DFT results

compound  space group  case  measured  theory  computed band gap [eV]
PbHfS3  Pnma  -1.5% [010] uniaxial strain, lateral dimensions fixed  -  HSE06@PBE  2.31
BN  P-6m2  -  optical gap 6.04 eV (deep-UV cryogenic micro-photoluminescence of the exciton)  GW (G0W0@PBE)  5.82
In3Ga2AlN6  P3m1  -3% uniaxial strain along [11-20]  -  PBEsol  0.00
CdZn3O4  P3m1  -  CdZn3O4 (alloy, P63mc): band gap 2.46 eV (film, near-band-edge luminescence)  PBE0@PBE  2.30